{"compound": "NaHfS2", "space_group": "R-3m", "method": "OFR2", "calculated electronic band gap [eV]": 0.0}
{"compound": "LiZrSe2", "space_group": "P-3m1", "method": "r²SCAN-L", "calculated electronic band gap [eV]": 0.0}
{"compound": "ZrNbBi", "space_group": "I4/mmm", "method": "TM", "calculated electronic band gap [eV]": 0.0}
{"compound": "Hf3ScTi4As4", "space_group": "I4mm", "system": "on the lattice of Hf3ScTi4P4", "method": "r²SCAN", "calculated electronic band gap [eV]": 0.0}
{"compound": "ordered Sc0.25In0.5Al0.25N", "space_group": "R3m", "system": "-1% biaxial strain in the (0001) plane", "method": "HSE", "calculated electronic band gap [eV]": 2.8}
{"compound": "BAl3P2As2", "space_group": "Pmm2", "method": "evGW@r²SCAN", "calculated electronic band gap [eV]": 1.7}
{"compound": "Sc2SiO5", "space_group": "I4_1/amd", "method": "evGW@r²SCAN", "calculated electronic band gap [eV]": 6.5}
{"compound": "ordered Mg0.25Cd0.25Zn0.5S", "space_group": "P-42m", "method": "HISS", "calculated electronic band gap [eV]": 3.7}
{"compound": "Ba3SrTaNbSe9", "space_group": "P3m1", "method": "WC", "remark": "doubtful: the gap is so narrow that the bands may be crossed or inverted", "calculated electronic band gap [eV]": 0.1}
{"compound": "TiCo4Ge3", "space_group": "I4/mmm", "method": "SOGGA", "calculated electronic band gap [eV]": 0.0}
{"compound": "Ag2HgSnS2Se2", "space_group": "Fmm2", "system": "+2.4% biaxial strain in the (001) plane", "method": "r²SCAN", "remark": "doubtful: the gap is so narrow that the bands may be crossed or inverted", "calculated electronic band gap [eV]": 0.0}
{"compound": "LaGaOS2", "space_group": "Pbcm", "method": "HSE", "calculated electronic band gap [eV]": 3.0, "measured": "band gap 3.0 eV (diffuse reflectance)"}
{"compound": "SrSnS2", "space_group": "R-3m", "system": "on the lattice of SrPbS2", "method": "TASK", "calculated electronic band gap [eV]": 2.4}
{"compound": "NaCdAsO4", "space_group": "I-4", "method": "HSE", "calculated electronic band gap [eV]": 4.2}
{"compound": "BaAl2S4", "space_group": "I422", "method": "r²SCANh", "calculated electronic band gap [eV]": 4.8, "measured": "BaAl2S4 (cubic, Pa-3): band gap 4.1 eV"}
{"compound": "Sn2Nb2O7", "space_group": "C2/m", "method": "evGW0@r²SCAN", "calculated electronic band gap [eV]": 3.3, "measured": "Sn2Nb2O7 (Fd-3m): band gap 2.3 eV (powder, diffuse reflectance absorption edge)"}
{"compound": "C2MgN2S2", "space_group": "P2_1/c", "system": "on the lattice of C2HgN2S2", "method": "HSE12s", "calculated electronic band gap [eV]": 4.0}
{"compound": "MgSnSe2", "space_group": "R-3m", "method": "BEEF-vdW", "calculated electronic band gap [eV]": 0.6}
{"compound": "TiRu4Al3", "space_group": "I4/mmm", "method": "GGA-PBEsol", "calculated electronic band gap [eV]": 0.0}
{"compound": "In2GaP2As", "space_group": "I-4m2", "method": "r²SCAN50", "calculated electronic band gap [eV]": 3.4}
{"compound": "TaRe3", "space_group": "P2/m", "method": "SCAN", "calculated electronic band gap [eV]": 0.0}
{"compound": "PbSiO4", "space_group": "P2/c", "method": "rVV10", "calculated electronic band gap [eV]": 0.8}
{"compound": "Ti3Sn2S5Se5", "space_group": "P3m1", "system": "at 6 GPa", "method": "LDA", "calculated electronic band gap [eV]": 0.0}
{"compound": "CoPt5Ni2", "space_group": "I4/mmm", "method": "HSEsol", "calculated electronic band gap [eV]": 0.0}
{"compound": "TiSeTe", "space_group": "P3m1", "system": "on the lattice of MnSeTe", "method": "HSE", "calculated electronic band gap [eV]": 0.0}
{"compound": "ordered GaTe0.5Se0.5", "space_group": "P-6m2", "system": "-1.2% uniaxial strain along [11-20]", "method": "GW (G0W0 from r²SCAN)", "calculated electronic band gap [eV]": 1.4, "measured": "GaTe0.5Se0.5 (alloy, monoclinic, C2/m): band gap 1.8 eV (nanostructure, photoluminescence)"}
{"compound": "CaAl2Ga2O7", "space_group": "P-1", "method": "HSE", "calculated electronic band gap [eV]": 5.1}
{"compound": "LaPt2CuSi2", "space_group": "P-3m1", "system": "on the lattice of LaPt2PdSi2", "method": "WC", "calculated electronic band gap [eV]": 0.0}
{"compound": "HfZr2NbN4", "space_group": "P3m1", "method": "HSE", "calculated electronic band gap [eV]": 0.0}
{"compound": "ZrRh2Zn", "space_group": "Fm-3m", "system": "on the lattice of TiRh2Zn", "method": "GGA-PBEsol", "calculated electronic band gap [eV]": 0.0}
{"compound": "Lu2PbI2", "space_group": "R-3m", "method": "r²SCAN", "calculated electronic band gap [eV]": 0.3}
{"compound": "Sc3PdGa3Ge2", "space_group": "P-62m", "method": "HSE", "calculated electronic band gap [eV]": 0.0}